Crystal	Space group	System	Functional	Volume [Å³/atom]	measured
high quartz (silicon dioxide)	-	-3% isotropic strain within the (0001) plane	non-SCC DFTB (tight binding)	13	unstrained SiO2 (P6222): volume 13.23 Å³/atom (diffraction)
monoclinic TaMnGe₄	C2/m, #12	+2.4% uniaxial deformation along [010]	PET-OMat-S (machine-learned potential)	16	-